zinc-blende Si0.5Ge0.5 was studied in DFT-LDA (remark: doubtful: it includes the strain energy of another functional's geometry), where its ΔH_f equals 0.01 eV per atom.

Al6As5N in P3m1 was studied in PET-OMat-S (machine-learned potential), where its ΔH_f equals -0.42 eV per atom.

Al6As2InN5 in Imm2 was studied in PET-MAD-S 1.6 (machine-learned potential), where its ΔH_f equals -0.93 eV per atom.

Within PET-MAD-S 1.6 (machine-learned potential), Cs2CuInCl6 in Fm-3m is found to have a ΔH_f of -1.64 eV per atom.

Sc4InGaN6 in Pm was studied in DFT-LDA (remark: doubtful: it includes the strain energy of another functional's geometry), where its ΔH_f equals -1.79 eV per atom.

beta-silicon nitride (initial structure: P63/m) was studied in DFT (PBE), where its ΔH_f equals -1.10 eV per atom. Measurements on it find a formation enthalpy of -828 kJ/mol (powder, 298.15 K, fluorine combustion calorimetry).

Within DFT (PBE), ordered CaCd0.5Zn0.5Se2 in P4/mmm is found to have a ΔH_f of -1.16 eV per atom.

TaNbSi2 in R-3m was studied in r2SCAN meta-GGA (remark: doubtful: it includes the strain energy of another functional's geometry), where its ΔH_f equals -0.13 eV per atom.

Ta5V2C6Si in R3m was studied in PET-OMat-S (machine-learned potential), where its ΔH_f equals -0.54 eV per atom.

SeTe3VW in P3m1 was studied in rSCAN (remark: doubtful: it includes the strain energy of another functional's geometry), where its ΔH_f equals -0.34 eV per atom.

Within PBE+U, the Eu-Rh-Pb compound EuRh6Pb6 in Cmcm is found to have a ΔH_f of -0.14 eV per atom.

Within rVV10, ordered SrZr0.5Ti0.5O3 in Pmm2 (remark: doubtful: it includes the strain energy of another functional's geometry) is found to have a ΔH_f of -3.43 eV per atom.